DFT results

[HSE06] Gd2O5Zr(001) surface in Cmcm, no. 63, film 10.9 angstroms in thickness: computed Eg = 3.9 eV
[HSE06] LaY2RhPd2Sn3 in Amm2, (010) surface, 12.9 Å film: computed Eg = 0.0 eV
[HSE06] CeNi2P2(100) surface in I4/mmm, no. 139, film 5.8 angstroms in thickness: computed Eg = 0.0 eV
[BEEF-vdW] ClCuIO2Sr2(100) surface in I4mm, no. 107, film 9.9 angstroms in thickness: computed Eg = 0.0 eV
[r2SCAN-L] ZnO in I4cm: computed Eg = 1.1 eV; vs experiment: ZnO (phase not stated): band gap 3.35 eV (bulk, listed as optical band gap)
[optPBE-vdW] Ba3Cu2O6(101) surface in I4/mmm, no. 139, film 11.5 angstroms in thickness: computed Eg = 0.0 eV
[MS-PBEl] Br3Cl3KV2 in Cm, no. 8: computed Eg = 0.0 eV
[HSE06] AsBiCa2 in P4/mmm, no. 123: computed Eg = 0.0 eV
[HSE06] Co8FeNi3(10-10) surface in P-31m, no. 162, film 7.4 angstroms in thickness: computed Eg = 0.0 eV
[r2SCAN] CoGeMn(10-10) surface in P63/mmc, no. 194, film 10.4 angstroms in thickness: computed Eg = 0.0 eV
[GLLB-SC] C3Si2Zr in Cm, no. 8: computed Eg = 1.1 eV
[HSE06] SrAu2ZnGa in I-4m2: computed Eg = 0.0 eV
[HSE06] AlTaTi, (10-10) thin film, ~8 Å thick, outermost Al replaced by Cd: computed Eg = 0.0 eV
[r2SCAN+rVV10] Cu8Fe(110) surface in I4/mmm, no. 139, film 10.7 angstroms in thickness (remark: not the ground state): computed Eg = 0.0 eV
[r2SCAN] GaInLaY(110) surface in P4mm, no. 99, film 13.0 angstroms in thickness: computed Eg = 0.0 eV
[HSEsol+SOC] Ag2BaCaZn2(11-20) surface in P-3m1, no. 164, film 9.3 angstroms in thickness: computed Eg = 0.0 eV
[HSE06] Ca2SrTe3(001) surface in Immm, no. 71, film 13.6 angstroms in thickness: computed Eg = 2.1 eV
[HSE12] Ga6SSeTe4 in Cm, no. 8: computed Eg = 1.9 eV
[PBEsol+DMFT] CrGaRuV(110) surface in F-43m, no. 216, film 4.2 angstroms in thickness: computed Eg = 0.0 eV
[r2SCAN] SnCdHg2S4 in I-4: computed Eg = 1.0 eV
[HSE12] magnesium germanium nitride(001) surface in P21/c, no. 14, film 8.3 angstroms in thickness: computed Eg = 2.6 eV; vs experiment: MgGeN2 (Pna21): band gap 4.28 eV (film, optical transmittance)
[HISS+SOC] AsCa2I in R-3m, no. 166: computed Eg = 2.4 eV
[r2SCAN] CoPt2(110) surface in I4/mmm, no. 139, film 3.8 angstroms in thickness: computed Eg = 0.0 eV
[HSE06] IrPt3 in Pm-3m, no. 221: computed Eg = 0.0 eV
[HSE06] Ge2NiRuTi2(100) surface in Pmn21, no. 31, film 7.6 angstroms in thickness: computed Eg = 0.0 eV
[r2SCAN] AlMoNbV in Ama2, no. 40: computed Eg = 0.0 eV
[r2SCAN] In3Ga2PAs4 in Imm2: computed Eg = 0.4 eV
[DD-PBE0] F8LuSrY in C2, no. 5: computed Eg = 11.8 eV
[HSE06+D3] Br2FKSn in P21/m, no. 11, 2D slab, 2L: computed Eg = 3.8 eV
[PBEsol] Hf2S4SeTa2Te3, 2D slab: computed Eg = 0.0 eV
[HSE06] scandium pyrogermanate in P21/c, no. 14: computed Eg = 6.1 eV
[HSE06] GaInNNi6 in F-43m, no. 216: computed Eg = 0.0 eV